crystal & space group & case & method & remark & result & experiment \\
\hline
MgZnO$_2$ (11$\bar{2}$0) surface & P3m1 & 6.5 Å thick film & HSE06@PBE & - & electron affinity 3.27 eV & - \\
cristobalite-type BPO4 & I-4 & - & hybrid DFT (HSE06) & - & calculated widest gap near the Fermi level 9.555 eV; calculated gap between filled and empty levels 9.555 eV & - \\
Mg$_2$SnSiN$_4$ (1 0 0) surface & I$\bar{4}$ & 11.8 Å thick film & DFT (LDA) & doubtful: it includes the strain energy of another functional's geometry & surface energy 3.16 J/m² & - \\
HfNbN2 & P4/mmm & - & RPBE & - & calculated band gap 0.00 eV & - \\
InAlPAs (11$\bar{2}$0) surface & R3m & 4.1 Å thick film & DFT (PBE) & - & mean distance to the nearest neighbour 2.409 Å; distance between the film's outermost nuclei 2.905 Å; shortest distance between two atoms 2.309 Å & - \\
LaBi$_2$Pb & P4/mmm & - & DFT (PBEsol) & doubtful: the cell and its end members may not have kept one structure & energy of mixing from LaPb3 and LaBi3 in the Pm-3m structure 2.969 meV/atom & - \\
fluorite-type CoSi2 & Fm-3m & (111) surface, 15.5 Å film & DFT (LDA) & doubtful: it includes the strain energy of another functional's geometry & surface energy 1.76 J/m² & - \\
6H-ZnS & P63mc & (10-10) surface, 4.3 Å film & revPBE+D3 & - & electron affinity 3.65 eV & ZnS (phase not stated): electron affinity 3.9 eV (300 K) \\
PtNiCuZn & Pmm2 & (110) surface, 8.7 Å film & DFT (PBE) & - & work function 5.01 eV & - \\
IrCuAl$_4$ & R$\bar{3}$m & - & PET-OMAD-S (machine-learned potential) & - & shear modulus (Hill average) 42.84 GPa; Young's modulus (Hill average) 113.6 GPa; elastic constant C11 164.9 GPa; elastic constant C12 76.43 GPa; elastic constant C13 76.00 GPa; elastic constant C33 191.2 GPa & - \\
Ba2CaWO6 & I4/m & - & MACE-MPA-0 (machine-learned potential) & - & volume 15.5 Å³ per atom & volume 14.81 Å³/atom (diffraction) \\
Si$_2$CGe (11$\bar{2}$0) surface & P3m1 & 5.1 Å thick film & DFT (PBE) & - & work function 4.94 eV & - \\